Simulation summary

ordered Cd0.75Zn0.25Se in P3m1, No. 156, -0.75% biaxial strain in the (0001) plane
functional: GGA-PBEsol
calculated direct gap Eg,dir: 0.535 eV

SnGeO4 in P-421m, +3% shear strain between [001] and [110]
functional: GGA-PBEsol
calculated direct gap Eg,dir: 0.948 eV

neighborite (sodium magnesium fluoride), +4.5% uniaxial strain along [100]
functional: GGA-PBEsol
calculated direct gap Eg,dir: 6.702 eV

ordered Cd0.5Zn0.5S in P-4m2, No. 115, -1% uniaxial strain along [110]
functional: GGA-PBEsol
calculated direct gap Eg,dir: 1.564 eV

yttrium scandium tantalum oxide YScTa2O8 in C2, No. 5, +0.5% biaxial strain in the (001) plane
functional: RPBE
calculated direct gap Eg,dir: 3.942 eV

potassium niobium sulfide KNbS3 in R3m, No. 160, +0.75% uniaxial strain along [0001]
functional: HSE06@PBE
calculated direct gap Eg,dir: 2.519 eV

ordered Zr0.5Ti0.5O2 in I-4m2, No. 119, +1.5% biaxial strain in the (001) plane
functional: GW (G0W0@PBE)
calculated direct gap Eg,dir: 3.929 eV
experiment: unstrained Zr0.5Ti0.5O2 (alloy, Pbcn): band gap = 3.65 eV (diffuse reflectance at room temperature)

2H-LiNbS2, at 2 GPa
functional: HSE06@PBE
calculated direct gap Eg,dir: 2.043 eV

bismuth titanate in C2/m, No. 12
functional: PBE+U
calculated direct gap Eg,dir: 2.592 eV

WMoSSe3 in Cm, No. 8
functional: GW (G0W0@PBEsol)
calculated direct gap Eg,dir: 1.631 eV

ordered Ge0.125Si0.875 in Pmm2, No. 25, at 1 GPa
functional: DFT-LDA
calculated direct gap Eg,dir: 0.588 eV

CdZnSe2 in P3m1
functional: r²SCAN+SOC
calculated direct gap Eg,dir: 1.181 eV
experiment: CdZnSe2 (alloy, F-43m): band gap = 2.1 eV (experimental value quoted from Adachi's 2009 compilation)

YSc2InN4 in R3m, -1.2% biaxial strain in the (0001) plane
functional: r²SCAN
calculated direct gap Eg,dir: 1.857 eV

Mg2ZnO3 in P-3m1, +1.2% biaxial strain in the (0001) plane
functional: r²SCAN+D4
calculated direct gap Eg,dir: 3.744 eV

Pb3ZrSn2O9 in Pmm2
functional: HSEsol
calculated direct gap Eg,dir: 3.355 eV

K2CdF2Br2 in P4/mmm, No. 123, on the lattice of K2CdF2I2
functional: HSE06@PBE
calculated direct gap Eg,dir: 4.758 eV